Calculated properties

formula & symmetry & system & observed & functional & remark & result \\
\hline
Zr2Co2Sn intermetallic & #65 & - & - & AM05 & - & E_f -0.5 eV/atom \\
BaSiS3 & #12 & - & - & DFT-r2SCAN & - & lowest zone-centre optic mode frequency (negative when imaginary) 56.00 cm-1; ⟨ε_∞⟩ 4.567; directionally averaged long-wavelength refractive index 2.137 \\
NiCu intermetallic & #38 & lattice parameters set to RhCu values & - & DFT-HSE06 & - & calculated VBM–CBM gap 0.0 eV \\
Mo3S3Se2Te & #156 & - & - & r2SCAN+D3(BJ) & - & atomic volume 20 Å³ per atom \\
V4Mo intermetallic & #166 & external pressure of 16 GPa & - & DFT-r2SCAN & - & atomic volume 13 Å³ per atom \\
AgCl (silver chloride) & #186 & - & AgCl (Fm-3m): smallest direct gap 5.1 eV (roughly, at an unstated temperature, from the absorption edge) & M08-HX & - & calculated smallest valence-to-conduction band gap at the same k-point 5.108 eV \\
HfRhCo4 intermetallic & #216 & - & - & DFT-HSE06 & - & density of states within about 0.2 eV of the Fermi energy 0.569 states/eV per atom; spin polarization P close to the Fermi level -35.66 %; maximum local spin moment 2.046 Bohr magnetons \\
delta1-MoN & - & [1-100]–[11-20] shear strain: +0.75% & unstrained MoN (phase not stated): band gap 0 eV (a metal, no gap) & DFT-r2SCAN & - & calculated VBM–CBM gap 0.0 eV \\
MgPt5 intermetallic & #65 & ε_[100] = +0.75%, uniaxial & - & DFT-r2SCAN & - & lowest zone-centre optic mode frequency (negative when imaginary) 88.15 cm-1 \\
Sr2GeI6 & #166 & - & - & optB88-vdW & - & lowest zone-centre optic mode frequency (negative when imaginary) 18.94 cm-1 \\
BaCaLi2P2 (barium calcium lithium phosphide) & #164 & - & - & DFT-PBEsol & without LO-TO splitting & ω_max(Γ) 419 cm-1 \\
GaBr (gallium bromide) & #12 & - & - & DFT (LDA) & without LO-TO splitting & ω_max(Γ) 330 cm-1 \\
KS8 (potassium sulfide) & #139 & - & - & DFT-r2SCAN & - & E_f -0.2 eV/atom \\
SrPbF6 (strontium lead fluoride) & #148 & - & - & DFT-HSE06 & - & bulk modulus K 36 GPa \\
Ga5AlP3As3 & #156 & - & - & r2SCAN+D3(BJ) & - & E_f -0.5 eV/atom \\
Ra2YMoO6 (radium yttrium molybdenum oxide) & #225 & +1.5% (001) biaxial strain & - & PET-MAD-S 1.6 (machine-learned potential) & - & atomic volume 16 Å³ per atom \\
PbSn2S2Se & #36 & - & - & PET-MAD-S 1.6 (machine-learned potential) & without LO-TO splitting & ω_max(Γ) 215 cm-1 \\
AlB4As5 & #160 & - & - & DFT-r2SCAN & - & lowest zone-centre optic mode frequency (negative when imaginary) 70.84 cm-1 \\
AlGa2PAs2 & #119 & - & - & DFT-HSE06 & - & calculated VBM–CBM gap 2.1 eV \\
MgTi3N (magnesium titanium nitride) & #221 & - & - & mBEEF & - & density of states within about 0.2 eV of the Fermi energy 0.589 states/eV per atom \\
Ca3Ag2 intermetallic & #164 & - & - & DFT-PBEsol & - & E_f -0.2 eV/atom \\
ordered Sr0.5Ca0.5N2 & #5 & - & - & WC & - & E_f -0.9 eV/atom \\
ordered Mg0.75Zn0.25O & #221 & ε_[111] = -3%, uniaxial & - & WC & - & atomic volume 9 Å³ per atom \\
B2PSb & #122 & - & - & DFT-HSE06 & - & calculated smallest valence-to-conduction band gap at the same k-point 1.604 eV \\
Nb4N3 (niobium nitride) & #166 & - & - & PET-MAD-S 1.6 (machine-learned potential) & - & lowest zone-centre optic mode frequency (negative when imaginary) 79.66 cm-1 \\
BaCa3Zn4Ge4 (barium calcium zinc germanide) & #12 & ε_[001] = -2.4%, uniaxial & - & DFT-PBEsol & without LO-TO splitting & ω_max(Γ) 249 cm-1 \\
Ir2CuSn intermetallic & #225 & - & - & DFT-r2SCAN & without LO-TO splitting & ω_max(Γ) 200 cm-1 \\
Mg6AuZn & I4/mmm & - & - & PET-OMat-S (machine-learned potential) & - & E_f -0.2 eV/atom \\
ZrTa3Si4Te4 & #107 & - & - & rVV10 & - & E_f -0.4 eV/atom \\
Ta2Ru intermetallic & #164 & - & - & DFT-PBEsol & - & ρλ product along [001] 12.13 10⁻¹⁶ Ω m²; relative total energy (I4/mmm phase taken as zero) -7.28 meV per atom \\
LuCoSi (lutetium cobalt silicide) & #129 & - & - & DFT-r2SCAN & - & single-crystal elastic constant C33 136.3 GPa; single-crystal elastic constant C44 76.49 GPa; Poisson's ratio ν_H in the Hill approximation 0.229; polycrystalline longitudinal sound velocity 4.876 km/s; S-wave velocity of the polycrystalline material 2.892 km/s; Debye temperature Θ_D from the average sound velocity 376.9 K \\
Ba3SrGe2S8 & #6 & - & - & SG4 & - & E_f -1.4 eV/atom \\